high-temperature V3O5 (C2/c), -2% biaxial strain in the (001) plane by CHGNet 0.3.0 (machine-learned potential) => cell volume per atom 10.7 A^3/atom [measured: unstrained V3O5 (C2/c): volume = 10.17 Å³/atom (diffraction)]
orthorhombic ScGe2TaO6 (Pmm2, orthorhombic) by DFT-PBEsol => cell volume per atom 13.1 A^3/atom